First-principles data

Within r2SCAN+SOC, the neutral Ru vacancy (VRu) in LaYRu4 intermetallic (F-43m) (24-atom cell) is found to have a density of states within about 0.4 eV of the Fermi energy of 1.142 states/eV per atom.
La2Y2PtCu3 (Pmm2) was studied in MACE-MPA-0 (machine-learned potential), where its formation energy from the elements equals -0.47 eV per atom.
As measured, undoped YInO3 (P63cm) has a band gap of 3.8 eV (powder, diffuse reflectance edge). P incorporated on the O sublattice (PO) (site 3 of 4) in yttrium indium oxide YInO3 (P63cm) (1 in 18) was studied in DFT (PBEsol) (remark: doubtful), where its calculated largest energy gap near the Fermi level equals 0.466 eV.
Within hybrid DFT (HSE06), Ge incorporated on the Si sublattice (GeSi) in BeSiSb2 (I-42d) (10% Ge) is found to have a lattice parameter along the a axis of 5.802 angstrom, a unit-cell edge length c of 11.61 angstrom, an average bond length at the dopant site (4 nearest neighbors) of 2.635 angstrom and a lattice volume change on a per-atom basis of 0.332 %.
Within DFT (r2SCAN), neutral antisite Sc on the Ir sublattice (ScIr) in scandium iridium oxide Sc3IrO7 (C2221) (44-atom cell) (remark: not the ground state) is found to have an average outward relaxation of the first-neighbor shell around the defect of 0.106 angstrom and a largest displacement of a host atom of 0.207 angstrom.
Y4Pd2Ag intermetallic (R-3m) was studied in DFT (PBEsol), where its density of states within about 0.2 eV of the Fermi energy equals 0.771 states/eV per atom, its arithmetic mean of the Voigt and Reuss shear moduli equals 21.89 GPa, its isotropic Young's modulus in the Voigt–Reuss–Hill (VRH) scheme equals 59.80 GPa, its elastic stiffness c11 equals 100.0 GPa, its elastic stiffness c12 equals 68.55 GPa and its elastic stiffness c13 equals 58.62 GPa.
A (100) slab of Mo2Rh2Pt5 intermetallic (C2/m) (8.2 Å film) was studied in DFT (PBEsol), where its density of states within about 0.2 eV of the Fermi energy equals 0.994 states/eV per atom.
Within hybrid DFT (HSE06), a film, in (100) orientation, of FeSb2O6 (about 9 Å thick) (remark: doubtful) is found to have a workfunction of 6.13 eV.
Within hybrid DFT (HSE06), the (100) surface of CaAuInGa (C2/m) (5.2 Å film) is found to have a workfunction of 3.26 eV.
In the lab, GaCuO2 (R-3m) shows a band gap of 2.55 eV (powder, optical absorption). Within DD-RSH-CAM, alpha-GaCuO2 is found to have a calculated largest energy gap near the Fermi level of 3.074 eV and a calculated energy separation between the highest filled and lowest empty states of 3.074 eV.
Within DFT (PBEsol), a (010) slab of hafnium niobium nickel silicide HfNbNiSi2 (C2/m) (3.8 Å film) is found to have a workfunction of 4.44 eV.
Within GW (G0W0@r2SCAN), O incorporated on the Cl sublattice (OCl) in rorisite (CaFCl) (P4/nmm) (under +1.2% of biaxial strain in the (001) plane, 1 in 8) is found to have a calculated energy separation between the highest filled and lowest empty states of 5.226 eV.
Within EAM (force field), Pt9Ag2Au4 intermetallic (P-1) is found to have a bulk modulus B0 of 209 GPa.
When CdGeAs2 (I-42d) is measured, a = 5.943 Å. Within DFT (r2SCAN), chalcopyrite CdGeAs2 (I-42d) is found to have a lattice parameter along the a axis of 5.984 angstrom and a unit-cell edge length c of 11.31 angstrom.
Rb incorporated on the Cs sublattice (RbCs) in WCs2ClBr5 (I4mm) (1 in 8) was studied in DFT (r2SCAN), where its lattice parameter along the a axis equals 7.562 angstrom, its unit-cell edge length c equals 10.64 angstrom, its average bond length at the dopant site (12 nearest neighbors) equals 3.738 angstrom and its lattice volume change on a per-atom basis equals -0.917 %.
Within hybrid DFT (HSE06), the (100) surface of YZrAs (I4/mmm) (6.1 Å film) is found to have a workfunction of 3.22 eV.
B incorporated on the C sublattice (BC) (site 4 of 7) in hafnium zirconium carbide Hf4Zr3C7 (Cm) (1 in 21) was studied in DFT (r2SCAN), where its lattice parameter along the a axis equals 5.729 angstrom, its cell length b equals 3.308 angstrom, its unit-cell edge length c equals 19.01 angstrom, its average bond length at the dopant site (6 nearest neighbors) equals 2.384 angstrom and its lattice volume change on a per-atom basis equals 0.466 %.
Within MACE-MPA-0 (machine-learned potential), LaYRuPd intermetallic (F-43m) is found to have a longitudinal acoustic velocity (polycrystalline average) of 3.668 km/s, a transverse wave speed cT in a polycrystalline solid of 1.576 km/s and an elastic Debye temperature θD of 188.9 K.
Within DFT (LDA), Ba2SO5 (C2) is found to have a me* of 1.21 m₀.
Within r2SCAN+rVV10, the yttrium hafnium nitride Y4HfN5 (I4/m) is found to have a density of states within about 0.4 eV of the Fermi energy of 0.136 states/eV per atom.
Y3Ru2Al9 (Immm) was studied in DFT (r2SCAN), where its lattice parameter along the a axis equals 4.305 angstrom, its cell length b equals 9.549 angstrom and its unit-cell edge length c equals 12.42 angstrom.
Within hybrid DFT (HSE06), a neutral Ni vacancy in Ru2NiCuAl2 (P4mm) (24-atom cell) is found to have a density of states within about 0.4 eV of the Fermi energy of 0.630 states/eV per atom.
Within BEEF-vdW, Lu incorporated on the Ba sublattice (LuBa) in ZnBaP2O7 (P-1) (1 in 4) is found to have a net spin magnetization integrated over the cell of 1 μB and a largest local magnetic moment (spin contribution) of 0.184 μB.
HfPd2Au (P4/mmm) was studied in MACE-MPA-0 (machine-learned potential), where its atomic volume equals 17.3 Å³ per atom.
Within hybrid DFT (HSE06), a neutral La interstitial in LaAu10Ag2 (P-1) (26-atom cell) is found to have a density of states within about 0.4 eV of the Fermi energy of 0.288 states/eV per atom.
The neutral Ga vacancy (VGa) in ordered Ga0.5Al0.5Bi (R3m) (28-atom cell) was studied in r2SCAN+SOC, where its density of states within about 0.4 eV of the Fermi energy equals 0.267 states/eV per atom.
A (11-20) slab of AlFeMnMoV (R3m) (6.1 Å film) was studied in HISS, where its density of states within about 0.2 eV of the Fermi energy equals 0.411 states/eV per atom.
A (11-20) slab of titanium ruthenium aluminum nitride Ti4RuAlN2 (P-6m2) (7.3 Å film) was studied in optPBE-vdW (remark: doubtful: it includes the strain energy of another functional's geometry), where its surface energy σ equals 2.38 J/m^2.
Within LDA+U, the strontium nickel oxide SrNiO3 (P63mc) is found to have a me* of 1.67 m₀.
Within PET-OMat-S (machine-learned potential), La5FeAg2 intermetallic (Pbam) (remark: without LO-TO splitting) is found to have a maximum zone-center phonon frequency (no LO-TO splitting) of 126 cm^-1.
Within TASK, a (110) slab of BSi2As (I-42d) (3.6 Å film) is found to have a calculated direct band gap of 0.938 eV.
A (110) slab of niobium ruthenium telluride Nb2RuTe4 (C2/m) (10.6 Å film) was studied in HISS, where its ionization potential equals 5.22 eV.